Calculated properties

Compound  Symmetry  Case  Method  Remark  Cell volume per atom [Å³ per atom]  experiment
HfZrV6Ge4  Amm2  -1.2% biaxial strain in the (001) plane  PBEsol  -  14.8  -
CoPdPt6Ni6  Cm  -  PBEsol  -  13.0  -
BaCuTe2  P4/nmm  -  PBEsol  -  29.4  -
MgWMn2B4  Pmmm  -  HSE06  -  9.5  -
trirutile WV2O6  -  +0.75% uniaxial strain along [100]  PET-OMat-S (machine-learned potential)  -  11.3  unstrained WV2O6 (P42/mnm): volume = 10.54 Å³/atom (diffraction)
Zr5TaGe4  P4/m  -  PET-OMAD-S (machine-learned potential)  -  18.4  -
Ru9Ni  P-6m2  -  GFN1-xTB (tight binding)  -  14.0  -
FeNiCo16  C2/m  -  EAM (force field)  -  11.2  -
La2AgSi  Fm-3m  -  PET-OMAD-S (machine-learned potential)  -  25.2  -
CdPb4SeTe4  Imm2  -  SG4  -  31.6  -
CdZn2BiSb  P-3m1  -1% biaxial strain in the (0001) plane  r2SCAN  -  24.8  -
PbHfN2  P4/nmm  -  MS2  -  15.9  -
ZrW2O8  P-3m1  -  r2SCAN+D3(BJ)  doubtful: it relaxed to a cell whose proportions differ from the given one's by over 8%  15.9  ZrW2O8 (P213): volume = 17.44 Å³/atom (diffraction)
Pt5Ga3  Pbam  -  PBEsol  -  14.7  Pt5Ga3 (Cmmm): volume = 14.74 Å³/atom (diffraction)
Fe4CoPt3  P4/mmm  -  PBEsol  -  12.8  -
C4H7BrINO2  Cc  -  HSE06  -  16.4  -